crystal; symmetry; system; theory; remark; computed band gap [eV]; measured
AlBN2; P3m1, #156; -; HSE06@PBE; -; 5.54; -
ThAu; Cmcm, #63; biaxially strained by -3% in the (001) plane; PBEsol; -; 0.00; -
ScInGa2O6; Cm, #8; -; PBEsol; -; 1.84; -
ordered Cd0.5Zn0.5SnO3; R3, #146; biaxially strained by +1% in the (0001) plane; PBE0@PBE; -; 3.51; -
VSe2; -; 2D form, biaxially strained in plane by +2%; HSE06; doubtful: the run may have ended in a false, metastable or unconverged electronic or spin state; 0.67; -
Ca2TiSnO6; P4/mmm, #123; -; PBEsol; -; 1.74; -
ordered Cd0.5Zn0.5O; I4_1/amd, #141; in the MgZnO2 lattice; r²SCAN; -; 0.86; -
AlGaO3; R-3, #148; -; PBE0@PBE; -; 6.23; AlGaO3 (alloy, R-3c): band gap = 6.45 eV (film, XPS energy-loss onset)
ordered NaCl0.8Br0.2; R-3m, #166; biaxially strained by -1.5% in the (0001) plane; PBEsol; -; 4.12; -
Ti3SiO8; P2/m, #10; biaxially strained by -1.2% in the (001) plane; GFN1-xTB (tight binding); -; 1.43; -
HfS3; -; 2D form; HSEsol; -; 1.85; -
AgHF2; R-3m, #166; -; PBE+SOC; -; 1.42; -
Fe3NiB4; Pmn2_1, #31; -; PBEsol; -; 0.00; -
ordered Ti0.25Zr0.75O2; P-4m2, #115; -; PBEsol; -; 2.29; -
cubic LaAlO3; Pm-3m; +4.5% biaxial strain in the (111) plane, other dimensions held; PBE+D3(BJ); -; 3.28; unstrained LaAlO3 (perovskite, R-3c): band gap = 5.6 eV
CO2; C2/c; -; PBE0@PBE; -; 10.04; -
wurtzite LiBr; -; under uniaxial strain of -4.5% in the [1-100] direction; GW (G0W0 from PBE); -; 7.32; unstrained LiBr (rock salt, Fm-3m): band gap = 7.6 eV (mostly low-temperature values)
RuPdZnPb; P4mm; +1.6% biaxial strain in the (001) plane, other dimensions held; PBE; -; 0.00; -
orthorhombic ZnGeN2; Pna2_1, #33; -; PBE0@PBE; -; 3.62; band gap = 3.4 eV (beta-NaFeO2-type orthorhombic, powder, UV-vis diffuse reflectance)
AlGa3P4; P-43m; +2.4% biaxial strain in the (001) plane; HSE06@PBE; -; 1.89; -
ordered Hf0.75Zr0.25Se2; C2/m, #12; biaxially strained by -2% in the (100) plane; r²SCAN+rVV10; -; 0.43; -
MoSeTe; P-6m2, #187; biaxially strained by -3% in the (0001) plane; B3LYP; -; 1.18; -
SnSi6Ge7; C2; +0.5% biaxial strain in the (100) plane; GFN1-xTB (tight binding); -; 0.42; -
LiMgPtSn; F-43m, #216; -; WC; -; 0.00; -
ordered Cs0.5Rb0.5Cl0.5I0.5; P4mm, #99; biaxially strained by -1.2% in the (001) plane; PBEsol; -; 4.11; -
ordered Rb0.5Li0.5TaO3; Pmm2, #25; -; HSE06@PBE; -; 3.99; -
VMoSi4; Cmmm, #65; -; PBEsol; -; 0.00; -
ordered AgIn0.5Ga0.5O2; P2/m, #10; -; GW (G0W0 from PBEsol); -; 1.49; -
rock-salt CdTe; -; biaxially strained by -4.5% in the (001) plane, cell otherwise fixed; PBEsol; -; 0.00; unstrained CdTe (phase not stated): band gap = 1.5 eV (rounded value)
GeSn2N4; P2_1/m, #11; -; HSE06@PBE; -; 2.06; -
LiMnF3; R-3, #148; -; HSE06; not the ground state; 5.17; -
HfNb3O8; Cmmm, #65; under uniaxial strain of +0.8% in the [100] direction; PBE; -; 0.00; -